Calculated properties

compound, space group, system, method, remark, result, experiment
LiZr, "Pm-3m, No. 221", -, RPBE, -, "D(E) averaged from about 0.2 eV below to about 0.2 eV above E_F 1.070 states/eV per atom; mean Fermi speed 3.105 10⁵ m/s; isotropically averaged Drude plasma energy 4.022 eV; bulk resistivity × MFP, directional mean 10.85 10⁻¹⁶ Ω m²", -
α-Ta, -, -, optB88-vdW, -, "D(E) averaged from about 0.2 eV below to about 0.2 eV above E_F 1.372 states/eV per atom; mean Fermi speed 5.884 10⁵ m/s; isotropically averaged Drude plasma energy 8.881 eV; bulk resistivity × MFP, directional mean 4.189 10⁻¹⁶ Ω m²", "plasma energy = 7.2 eV (295 K, Drude fit)"
YSc3N, "Pm-3m, No. 221", -, DFT (r2SCAN), -, "D(E) averaged from about 0.2 eV below to about 0.2 eV above E_F 1.745 states/eV per atom; C11 71.13 GPa; C12 79.94 GPa; C44 32.20 GPa; isotropically averaged Drude plasma energy 4.202 eV; bulk resistivity × MFP, directional mean 7.635 10⁻¹⁶ Ω m²", -
Pb2Si, "Fm-3m, No. 225", -, DFT (LDA), -, D(E) averaged from about 0.2 eV below to about 0.2 eV above E_F 0.431 states/eV per atom; mean Fermi speed 8.226 10⁵ m/s, -
TiHf2C2N, "P-3m1, No. 164", -, PW91, -, D(E) averaged from about 0.2 eV below to about 0.2 eV above E_F 0.184 states/eV per atom, -
TiHf2N3, "P-3m1, No. 164", -, DFT (LDA), -, D(E) averaged from about 0.2 eV below to about 0.2 eV above E_F 0.335 states/eV per atom, -
Ca2N, R-3m, -, DFT (r2SCAN), -, "D(E) averaged from about 0.2 eV below to about 0.2 eV above E_F 0.261 states/eV per atom; mean Fermi speed 5.283 10⁵ m/s; isotropically averaged Drude plasma energy 2.820 eV; unscreened plasma energy in the basal plane 3.397 eV; c-axis unscreened plasma energy 0.881 eV; bulk resistivity × MFP, directional mean 32.50 10⁻¹⁶ Ω m²", plasma energy = 2.78 eV (Drude-Lorentz fit to reflectivity)
MoTaNb, "I4mm, No. 107", -, DFT (r2SCAN), -, D(E) averaged from about 0.2 eV below to about 0.2 eV above E_F 0.884 states/eV per atom; mean Fermi speed 5.118 10⁵ m/s, -
Cd2Li5, "R-3m, No. 166", -, PW91, -, D(E) averaged from about 0.2 eV below to about 0.2 eV above E_F 0.440 states/eV per atom, -
L10 AuCu, P4/mmm, at 6 GPa, DFT-PBEsol, -, D(E) averaged from about 0.2 eV below to about 0.2 eV above E_F 0.301 states/eV per atom; mean Fermi speed 10.65 10⁵ m/s; VRH shear modulus G 43.44 GPa; Hill-averaged Young's modulus 121.6 GPa; C11 246.1 GPa; C12 176.1 GPa, "AuCu (fcc, Fm-3m) at ambient pressure: Young's modulus = 102.97 GPa (polycrystal)"
rock-salt NbC, Fm-3m, -, DFT-PBE, -, "D(E) averaged from about 0.2 eV below to about 0.2 eV above E_F 0.363 states/eV per atom; mean Fermi speed 8.084 10⁵ m/s; isotropically averaged Drude plasma energy 7.500 eV; bulk resistivity × MFP, directional mean 7.145 10⁻¹⁶ Ω m²", -
AgRu3, "P4/mmm, No. 123", -, DFT-PBE, -, D(E) averaged from about 0.2 eV below to about 0.2 eV above E_F 1.332 states/eV per atom; mean Fermi speed 3.548 10⁵ m/s, -
W2Nb, "P-3m1, No. 164", -, DFT (LDA), -, D(E) averaged from about 0.2 eV below to about 0.2 eV above E_F 0.450 states/eV per atom; mean Fermi speed 8.063 10⁵ m/s, -
antiperovskite AlSc3C, "Pm-3m, No. 221", -, DFT (r2SCAN), -, D(E) averaged from about 0.2 eV below to about 0.2 eV above E_F 0.128 states/eV per atom, -
rock-salt InSb, Fm-3m, -, r2SCAN+rVV10, -, D(E) averaged from about 0.2 eV below to about 0.2 eV above E_F 0.598 states/eV per atom; mean Fermi speed 10.01 10⁵ m/s; energy relative to zinc blende 151.2 meV/atom, -
Al3Rh, "P-6m2, No. 187", -, DFT (LDA), -, D(E) averaged from about 0.2 eV below to about 0.2 eV above E_F 0.457 states/eV per atom; VRH shear modulus G 32.05 GPa; Hill-averaged Young's modulus 87.89 GPa; C11 172.3 GPa; C12 80.29 GPa; C13 71.14 GPa, -
CaF2-type CoSi2, -, -, DFT-PBE, -, D(E) averaged from about 0.2 eV below to about 0.2 eV above E_F 0.350 states/eV per atom; mean Fermi speed 7.348 10⁵ m/s, -
Al2CuIr, "P-6m2, No. 187", -, DFT (LDA), -, D(E) averaged from about 0.2 eV below to about 0.2 eV above E_F 0.543 states/eV per atom, -
CsCl-type YRh, -, -, revPBE, doubtful, D(E) averaged from about 0.2 eV below to about 0.2 eV above E_F 0.554 states/eV per atom; mean Fermi speed 4.811 10⁵ m/s, -
ZrTiC2, "I41/amd, No. 141", fixed HfZrC2 cell, DFT-PBEsol, -, D(E) averaged from about 0.2 eV below to about 0.2 eV above E_F 0.161 states/eV per atom, -
TiP-type ZrAs, P63/mmc, -, DFT (r2SCAN), -, D(E) averaged from about 0.2 eV below to about 0.2 eV above E_F 0.323 states/eV per atom, -
D022 Ni3Nb, -, -, WC, -, D(E) averaged from about 0.2 eV below to about 0.2 eV above E_F 0.413 states/eV per atom; mean Fermi speed 4.060 10⁵ m/s, -
VNbB, "P3m1, No. 156", -, DFT-PBEsol, -, "D(E) averaged from about 0.2 eV below to about 0.2 eV above E_F 0.753 states/eV per atom; mean Fermi speed 3.311 10⁵ m/s; isotropically averaged Drude plasma energy 4.478 eV; unscreened plasma energy in the basal plane 4.905 eV; c-axis unscreened plasma energy 3.469 eV; bulk resistivity × MFP, directional mean 9.038 10⁻¹⁶ Ω m²", -
Pt, -, -, DFT-PBE, -, D(E) averaged from about 0.2 eV below to about 0.2 eV above E_F 1.873 states/eV per atom; mean Fermi speed 4.122 10⁵ m/s; VRH shear modulus G 52.41 GPa; Hill-averaged Young's modulus 147.0 GPa; C11 308.6 GPa; C12 222.0 GPa, "shear modulus = 61 GPa (polycrystal, 291 K, pure, cast), Young's modulus = 168 GPa (293 K), C11 = 358 GPa (extrapolated to 0 K), C12 = 251 GPa (cubic, single crystal, 298 K)"
AlCu2Pt, "Fm-3m, No. 225", -, DFT-PBEsol, -, "D(E) averaged from about 0.2 eV below to about 0.2 eV above E_F 0.319 states/eV per atom; mean Fermi speed 10.23 10⁵ m/s; isotropically averaged Drude plasma energy 8.266 eV; bulk resistivity × MFP, directional mean 7.415 10⁻¹⁶ Ω m²", -
antiperovskite InNi3N, -, -, r2SCAN+rVV10, -, "D(E) averaged from about 0.2 eV below to about 0.2 eV above E_F 0.314 states/eV per atom; isotropically averaged Drude plasma energy 3.063 eV; bulk resistivity × MFP, directional mean 20.51 10⁻¹⁶ Ω m²", -
ZrTaSi2, P4/mmm, -, DFT-PBEsol, -, D(E) averaged from about 0.2 eV below to about 0.2 eV above E_F 0.534 states/eV per atom; mean Fermi speed 4.454 10⁵ m/s; VRH shear modulus G 59.23 GPa; Hill-averaged Young's modulus 156.3 GPa; C11 219.0 GPa; C12 169.9 GPa, -
rock-salt YS, "Fm-3m, No. 225", pressurized to 1.5 GPa, DFT-PBEsol, -, D(E) averaged from about 0.2 eV below to about 0.2 eV above E_F 0.429 states/eV per atom; mean Fermi speed 9.154 10⁵ m/s; VRH shear modulus G 51.60 GPa; Hill-averaged Young's modulus 134.0 GPa; C11 280.3 GPa; C12 25.80 GPa, "YS (Fm-3m): shear modulus = 48.9 GPa (from the elastic constants, on a single crystal); YS (Fm-3m) at ambient pressure: Young's modulus = 125.5 GPa (single crystal, isotropic average of ultrasonic single-crystal elastic constants), C11 = 250 GPa, C12 = 20 GPa"
NbSiC2, "P-4m2, No. 115", -, AM05, -, D(E) averaged from about 0.2 eV below to about 0.2 eV above E_F 0.654 states/eV per atom; mean Fermi speed 3.407 10⁵ m/s, -
Mo2NbCN2, "P-6m2, No. 187", -, DFT-PBEsol, -, D(E) averaged from about 0.2 eV below to about 0.2 eV above E_F 0.292 states/eV per atom; VRH shear modulus G 244.6 GPa; Hill-averaged Young's modulus 600.1 GPa; C11 670.2 GPa; C12 190.0 GPa; C13 186.2 GPa, -
rock-salt ScAs, Fm-3m, -, DFT-PBEsol, -, "D(E) averaged from about 0.2 eV below to about 0.2 eV above E_F 0.139 states/eV per atom; isotropically averaged Drude plasma energy 3.126 eV; bulk resistivity × MFP, directional mean 37.44 10⁻¹⁶ Ω m²", -
rock-salt ScN, "Fm-3m, No. 225", -, DFT-PBE, -, D(E) averaged from about 0.2 eV below to about 0.2 eV above E_F 0.020 states/eV per atom; VRH shear modulus G 159.2 GPa; Hill-averaged Young's modulus 378.4 GPa; C11 398.1 GPa; C12 104.8 GPa; C44 168.1 GPa, -